Crystal	Symmetry	Case	Method	Remark	Result	measured
scheelite CaO4W(001) surface	-	d_slab = 5.8 Å	SCAN	-	conduction band minimum below the vacuum level 3.3 eV	-
S5SeZn6	P3m1	point defect Cd_Zn (site 5 of 6), sublattice concentration 1/18	PET-OMat-S+D3(BJ) (machine-learned potential)	-	substitutional energy 0.4 eV	-
C3HfNbTa(11-20) surface	P3m1	d_slab = 8.0 Å	DFT (PBEsol)	-	E_surf 3.6 J/m²	-
geikielite (MgO3Ti)	R-3	-	WC	doubtful: it includes the strain energy of another functional's geometry	formation energy -3.0 eV/atom	formation enthalpy -1570 kJ/mol, or -3.26 eV/atom (298 K, Kubaschewski's thermochemical tables)
γ-CMo(11-20) surface	-	d_slab = 10.1 Å	DFT (PBE)	doubtful: it includes the strain energy of another functional's geometry	E_surf 3.4 J/m²	-
ordered In0.5Ga0.5Se	P3m1	ultrathin sheet, 1-layer	HSE06@PBE	doubtful	ionization potential 6.3 eV	-
CoNiPt	P3m1	-	MACE-MPA-0 (machine-learned potential)	-	V/N 13 Å³/atom	-
CoN3Th2(100) surface	Immm	d_slab = 3.5 Å	DFT (PBEsol)	-	work function φ 2.7 eV	-
Cu4Ni	C2/m	-	DFT-LDA	-	shortest interatomic distance 2.458 angstrom	-
α-cristobalite O2Si(001) surface	-	d_slab = 8.8 Å	DFT (PBE)	-	calculated E_g 3.7 eV	bulk O2Si (amorphous, fused silica): band gap 9.0 eV (298 K)
AuLuSn(110) surface	F-43m	d_slab = 4.6 Å	DFT (PBEsol)	-	conduction band minimum below the vacuum level 3.7 eV	-
CaMgGe	F-43m	-	PBEsol+D3(BJ)	-	V/N 24 Å³/atom	-